{"compound": "SnGeSi6", "space_group": "Cm", "system": "+1.6% biaxial strain in the (010) plane", "method": "PET-MAD-S 1.6 (machine-learned potential)", "volume per atom [A^3/atom]": 22.6}
{"compound": "LaScO3", "space_group": "Pmm2", "method": "MACE-MPA-0 (machine-learned potential)", "volume per atom [A^3/atom]": 15.2, "expt.": "LaScO3 (Pnma): volume = 13.31 Å³/atom (diffraction)"}